* Mo₅Ti (space group Cmmm): r2SCAN a 4.444 Å, unit-cell edge length b 9.460 Å, c lattice constant 4.451 Å, density 9.363 g/cc, nearest-neighbor distance averaged over all atoms 2.708 Å
* TaScB₄ (space group Immm): r2SCAN a 3.092 Å, unit-cell edge length b 5.355 Å, c lattice constant 6.783 Å, density 7.959 g/cc, nearest-neighbor distance averaged over all atoms 2.002 Å
* LiC₂HO₂ (space group P1̄), uniaxially strained by +3% along [100]: r2SCAN a 3.425 Å, unit-cell edge length b 4.917 Å, c lattice constant 7.375 Å, density 1.792 g/cc, nearest-neighbor distance averaged over all atoms 1.315 Å, minimum distance from Li to its nearest neighbors 1.933 Å; vs lab value: LiC2HO2 (P-1): a = 3.339, b = 4.93, c = 7.474 Å (120 K, X-ray diffraction, on the paper's own axes)
* Zn₂CdS₃ (space group I4̄m2): r2SCAN a 3.902 Å, c lattice constant 16.84 Å, density 4.396 g/cc, nearest-neighbor distance averaged over all atoms 2.375 Å, minimum distance from Cd to its nearest neighbors 2.525 Å, distance from cadmium to the furthest atom in its first coordination sphere 2.525 Å
* Zn₂MnBa₂As₂O₂ (space group I4/mmm), -0.5% equibiaxial strain in (001): r2SCAN a 4.201 Å, c lattice constant 19.58 Å, density 6.170 g/cc, nearest-neighbor distance averaged over all atoms 2.452 Å, minimum distance from Mn to its nearest neighbors 2.101 Å, distance from manganese to the furthest atom in its first coordination sphere 2.101 Å; vs lab value: unstrained Zn2MnBa2As2O2 (I4/mmm): a = 4.234 Å
* HfSb2 (space group P4/nmm): r2SCAN a 4.119 Å, c lattice constant 8.567 Å, density 9.645 g/cc, nearest-neighbor distance averaged over all atoms 2.969 Å
* chalcopyrite ZnGeAs₂, pressure: 2 GPa: r2SCAN a 5.623 Å, c lattice constant 11.10 Å, density 5.449 g/cc, nearest-neighbor distance averaged over all atoms 2.423 Å, average Ge-site bond length (4 nearest neighbors) 2.423 Å; vs lab value: ZnGeAs2 (chalcopyrite, I-42d) at ambient pressure: a = 5.672, c = 11.153 Å (298 K), density = 5.327 g/cm³ (X-ray)
* NbRhCo2 (space group P4/mmm): r2SCAN a 3.716 Å, c lattice constant 3.670 Å, density 10.28 g/cc, nearest-neighbor distance averaged over all atoms 2.611 Å